Simulation summary

C4Hf2NbW in C2/m, (010) slab, 4.7 Å thick film / DFT (PBEsol) / density of states within about 0.2 eV of the Fermi level: 0.510 states/eV per atom
As2PtRb4 in R-3m, As-site P, substituted fraction x = 1/8 / PET-OMat-S (machine-learned potential) / substitution energy: 0.0 eV
Ag3IrY4 in P4/mmm / DFT (PBEsol) / energy of formation: -0.5 eV per atom
YAg7Al5 in C2, neutral Al-on-Ag antisite (next to 5 Ag, 5 Al and 2 Y), 26-atom cell, from the pure elements / DFT (PBEsol) / defect formation energy: 0.3 eV
FePTe in P21/c, (001) slab, 13.7 Å thick film / DFT (LDA) / work function: 4.9 eV
Ag2Se in Pnma / r²SCAN+D3(BJ)-ATM / volume: 20 Å³ per atom [experiment: Ag2Se (P212121): volume = 19.80 Å³/atom (diffraction)]
MgRhPtAl in F-43m, Cu substituting for Rh, 1 in 8 / r²SCAN+SOC / density of states within about 0.4 eV of the Fermi level: 0.364 states/eV per atom
Mo3WCo2Ni8Cu2 in I4/mmm / PET-OMat-S (machine-learned potential) / volume: 12 Å³ per atom
HfPt4S2Se8, sheet / DFT (r2SCAN) / lattice constant a: 3.687 Å / lattice constant b: 15.73 Å / height between the outermost atoms: 3.227 Å
IrPdSi2 in P21/m, (010) slab, 7.0 Å thick film / hybrid DFT (HSE06) / work function: 4.8 eV
CuHf2Pd in P4/mmm, (110) slab, 4.6 Å thick film / PET-MAD-S 1.6 (machine-learned potential) / surface energy: 1.7 J/m²
Mg5SrZn2 in Immm, Mg-site Cu (10-fold site), substituted fraction x = 1/15 / DFT (PBEsol) / substitution energy: 0.3 eV
Al3Ge2MnY3 in P-62m, (10-10) slab, 6.0 Å thick film / DFT (PBEsol) (remark: not the ground state) / surface energy: 1.5 J/m²
GaMoO3 in C2/c / DFT (r2SCAN) (remark: not the ground state) / lattice constant a: 10.80 Å / lattice constant b: 9.155 Å / lattice constant c: 5.714 Å / density: 5.481 g/cm³ / mean distance to the nearest neighbour: 1.882 Å / β of the conventional cell: 113.6 °
B4Te3SeS4 in P1 / PET-MAD-S 1.6+D3(BJ) (machine-learned potential) (remark: doubtful: the cell and its end members may not have kept one structure) / energy of mixing from BSeS and BTeS in the P-1 structure: 1.408 meV/atom
YSc2AlC in P4/mmm, neutral Y vacancy, 30-atom cell / DFT (r2SCAN) / mean outward shift of the defect site's first shell of neighbours: 0.074 Å / largest shift of a host atom: 0.186 Å